{"formula": "CdAs2", "sg": "I4122", "case": "Au substituting for Cd, 1 in 8", "xc": "SG4", "substitution energy [eV]": 0.85}
{"formula": "wurtzite cadmium telluride", "case": "Mn atom occupying a Cd lattice site (MnCd), 1 out of 18", "xc": "HSE06", "computed widest gap near the Fermi level [eV]": 1.619, "computed gap between filled and empty levels [eV]": 1.619, "net spin moment of the cell [μB]": 5, "largest spin moment on one atom [μB]": 4.608, "expt.": "CdTe (P63mc): band gap = 1.47 eV (film, UV-Vis absorption)"}
{"formula": "ordered Hf0.25Zr0.75Se2", "sg": "R-3m", "case": "atomically thin sheet, layer count 2", "xc": "rev-vdW-DF2", "electron affinity [eV]": 5.39}
{"formula": "ordered PtSe1.8Te0.2", "sg": "P3m1", "xc": "GFN1-xTB (tight binding)", "density of states within about 0.4 eV of the Fermi level [states/eV per atom]": 0.321}
{"formula": "NbNi", "sg": "P4/nmm", "xc": "HSE06", "volume [Å³/atom]": 14.3}
{"formula": "Li2CrF6", "sg": "P42/mnm", "case": "neutral Li-site vacancy (VLi), 36-atom simulation cell", "xc": "PBEsol", "net spin moment of the cell [μB]": 7, "largest spin moment on one atom [μB]": 1.671}
{"formula": "HgNO3I", "sg": "Pnma", "xc": "HSE06+D3(BJ)", "computed widest gap near the Fermi level [eV]": 3.691, "computed gap between filled and empty levels [eV]": 3.691}
{"formula": "NbPd2", "sg": "I4/mmm", "case": "(110) surface, 7.1 Å film", "xc": "LDA (VWN)", "remark": "doubtful: it includes the strain energy of another functional's geometry", "surface energy [J/m2]": 2.05}
{"formula": "GaAlSbP", "sg": "Pm", "xc": "HSE06@PBE", "computed band gap [eV]": 1.01}
{"formula": "Ni3AgIn2", "sg": "P-6m2", "case": "Si substituting for In (6-fold site), 1 in 12", "xc": "r2SCAN+rVV10+SOC", "density of states within about 0.4 eV of the Fermi level [states/eV per atom]": 0.679}
{"formula": "Na6S2O9", "sg": "I4/mmm", "case": "N substituting for O (6-fold site), 1 in 18", "xc": "PBEsol", "reflectance at 589 nm [%]": 6.063, "refractive index at 589 nm": 1.653, "extinction coefficient at 589 nm": 0.019, "refractive index at 193 nm": 1.731, "extinction coefficient at 193 nm": 0.177}
{"formula": "Cd8Se5Te3", "sg": "P3m1", "case": "neutral Se vacancy (site 4 of 5), 48-atom cell, from the pure elements", "xc": "HSE06", "remark": "doubtful: it includes the strain energy of another functional's geometry", "defect formation energy [eV]": 3.37}
{"formula": "WMo3S6Te2", "sg": "Pm", "case": "neutral interstitial H (H(i)), 24-site supercell, all Δμ = 0 relative to the elemental phases", "xc": "r2SCAN+SOC", "remark": "doubtful: it includes the strain energy of another functional's geometry", "defect formation energy [eV]": 1.35}
{"formula": "VCo8(110) slab", "sg": "I4/mmm", "case": "d_slab = 15.7 Å", "xc": "MACE-MPA-0 (machine-learned potential)", "surface energy [J/m2]": 2.69}
{"formula": "Hf4Nb2TiC7", "sg": "Imm2", "case": "Ge atom occupying a C lattice site (GeC) (site 3 of 7), 1 out of 14", "xc": "TM", "density of states within about 0.4 eV of the Fermi level [states/eV per atom]": 0.269}
{"formula": "Pt2Al3", "sg": "P-3m1", "case": "As atom occupying a Pt lattice site (AsPt), 1 out of 18", "xc": "optB86b-vdW", "density of states within about 0.4 eV of the Fermi level [states/eV per atom]": 0.234}